Ca2Os2Ge2C (C2/m) by PBEsol → density of states within about 0.2 eV of the Fermi level 0.346 states/eV per atom
SrRu2Ga3 (P6/mmm), on the lattice of CaRu2Ga3 by LDA → density of states within about 0.2 eV of the Fermi level 0.851 states/eV per atom
Cu2GaZn3 (P-4m2) by MACE-MPA-0 (machine-learned potential) → elastic constant C44 18.76 GPa, Poisson's ratio (Hill average) 0.417, longitudinal speed of sound in a polycrystal 3.628 km/s, transverse speed of sound in a polycrystal 1.367 km/s, elastic Debye temperature 181.8 K
NaLi2Bi (R3m) by PET-OMat-S (machine-learned potential) → energy of formation -0.42 eV/atom
chalcopyrite MgSiAs2 by DD-r2SCANH → calculated smallest direct gap 1.953 eV; vs experiment: optical gap 1.83 eV (at an unstated temperature)
Mg2BeHgZn2Te6 (C2), +2.25% shear strain between [100] and [010] by r2SCAN (remark: without LO-TO splitting) → top optical phonon 422 cm-1
KLa2RuO6 (C2/m) by TASK (remark: not the ground state; doubtful) → hole mass (harmonic mean over directions) 3.463 m_e
NiPd2Sn (P4/mmm) by PBEsol → bulk modulus 181 GPa